When MoWP2O10 in P4mm, tetragonal is calculated with PET-OMat-S (machine-learned potential), the volume is 12.1 Å³/atom.
When a (001) thin film of Fe4Ni (thickness of about 7 Å, with substitution of the outermost Fe by W) is calculated with DFT (PBEsol), the work function is 4.99 eV.
We ran rev-vdW-DF2 on an arsenic-for-sulfur substitution (AsS) (site 3 of 4) in GeSb2S4 in R3m, rhombohedral (substitution level 1/16) and found that its substitution energy is 1.12 eV.
We ran r²SCAN+rVV10 on As substituting for S (site 1 of 4) in NbMoS4 in Cm (1 in 24) and found that its substitution energy is 2.12 eV.
When a two-dimensional structure of InTe is calculated with DFT (PBEsol), the ionization potential is 5.45 eV.
When the (11-20) HfZrN2 surface in P-6m2, hexagonal (t_film = 4.8 Å) is calculated with DFT (PBE), the density of states within about 0.2 eV of the Fermi level is 0.652 states/eV per atom.
We ran PET-OMat-S+D3(BJ) (machine-learned potential) on a chlorine-for-sulfur substitution (ClS) in 2H-MoS2 ((0001)-oriented, in-plane biaxial strain of +1.5%, 1 of 16 sites doped) and found that its substitution energy is 0.42 eV.
We ran DFT (PBE) on Cu3TaSeS3 in R3m, rhombohedral and found that its bulk modulus is 38 GPa.
We ran DFT (PBEsol) on a nitrogen-for-carbon substitution (NC) (next to 4 Si) in TaSiC2 in P63mc, hexagonal (12.5% N doping) and found that its density of states within about 0.4 eV of the Fermi level is 0.307 states/eV per atom.
When a chlorine-for-tellurium substitution (ClTe) (next to 2 Mn and 2 Zn) in MnZn2Te3 in Cm, monoclinic (substitution level 1/18) is calculated with DFT (PBE), the calculated widest gap near the Fermi level is 1.233 eV and the calculated gap between filled and empty levels is 0.000 eV.
We ran HSE06@PBE on Ga4SnSiO10 in Amm2 and found that its calculated widest gap near the Fermi level is 4.014 eV and its calculated gap between filled and empty levels is 4.014 eV.
When the (001) surface of MoFe2B4 in Immm (12.5 Å film) is calculated with DFT (r2SCAN) (remark: doubtful: it includes the strain energy of another functional's geometry), the surface energy is 2.05 J/m2.
We ran TPSS on a neutral indium-on-aluminum antisite defect (InAl) in InGa2AlO6 in R3, rhombohedral (40-atom simulation cell, with respect to the elemental phases) (remark: doubtful: it includes the strain energy of another functional's geometry) and found that its formation energy is 4.56 eV.
When a (110) thin film of TiO2 (approximately 10 Å thick) is calculated with HSE03, the calculated smallest direct gap is 2.647 eV.
We ran MACE-MPA-0 (machine-learned potential) on Cd2Ag2AsPO8 in Amm2 and found that its bulk modulus is 89 GPa.
We ran DFT (PBE) on calcite-type CrBO3 and found that its largest spin moment on one atom is 3.043 μB.
We ran DFT (PBE) on TaNbN2 in P-6m2, hexagonal and found that its bulk modulus is 327 GPa.
When Fe2Co3Ni3 in P-4m2 is calculated with WC, the density of states within about 0.4 eV of the Fermi level is 0.896 states/eV per atom, the spin polarisation near the Fermi level is -37.91 % and the largest spin moment on one atom is 2.690 μB.
When MnAl2Te4 in Fmm2 is calculated with DFT-LDA, the largest spin moment on one atom is 4.570 μB.
We ran DFT-LDA on GaAlP2 in P3m1, trigonal (remark: doubtful: it includes the strain energy of another functional's geometry) and found that its formation energy is -0.48 eV/atom.
We ran DFT (r2SCAN) on CSi9 in I-4m2 and found that its density of states within about 0.4 eV of the Fermi level is 0.038 states/eV per atom.
When the (110) surface of TiRuAgAl in F-43m (6.6 Å film) is calculated with DFT (PBE), the mean distance to the nearest neighbour is 2.630 Å, the distance between the film's outermost nuclei is 4.561 Å and the shortest distance between two atoms is 2.519 Å.
When the (11-20) MgO2 surface in R-3m, rhombohedral (t_film = 7.9 Å) is calculated with DFT (PBEsol), the calculated band gap is 2.23 eV. Experiment gives MgO2 (Pa-3) an optical gap of 4.41 eV (nanostructure, UV-Vis absorption).
We ran DFT-LDA on the (1 0 0) In3Al2As2Sb3 surface in Imm2, orthorhombic (t_film = 8.9 Å) and found that its ionization potential is 4.80 eV.
When the (10-10) ScAlN2 surface in R-3m, rhombohedral (t_film = 5.3 Å) is calculated with DFT (PBEsol), the mean distance to the nearest neighbour is 1.902 Å, the distance between the film's outermost nuclei is 5.865 Å and the shortest distance between two atoms is 1.784 Å.
When the (001) surface of V2B3 in Cmcm (10.4 Å film) is calculated with DFT (r2SCAN), the work function is 4.76 eV.
When the (110) surface of PtAl in P4/mmm (9.0 Å film) is calculated with MACE-MPA-0 (machine-learned potential), the surface energy is 0.83 J/m2.
When NdPt3 in Pm-3m is calculated with DFT-LDA, the density of states within about 0.2 eV of the Fermi level is 4.078 states/eV per atom, the mean Fermi velocity is 0.675 10⁵ m/s, the spin polarisation near the Fermi level is 90.33 % and the largest spin moment on one atom is 2.838 μB.
When the (11-20) surface of Cu2GaAlO4 in P-3m1 (7.4 Å film) is calculated with DFT (PBEsol) (remark: doubtful: it includes the strain energy of another functional's geometry), the surface energy is 1.49 J/m2.
When the (11-20) Ge3C surface in P3m1, trigonal (t_film = 7.2 Å) is calculated with DFT (PBE), the surface energy is 0.37 J/m2.
When CaMoO4 in I41/a, tetragonal is calculated with DFT-LDA, the calculated band gap is 3.35 eV. In experiments on it, the band gap is 3.87 eV (powder, optical band gap).
We ran DFT (PBE) on the (001) surface of Si in C2/m (4.7 Å film, hydrogen-capped) and found that its distance between the film's outermost nuclei other than H is 4.352 Å and its shortest distance between two atoms other than H is 2.340 Å.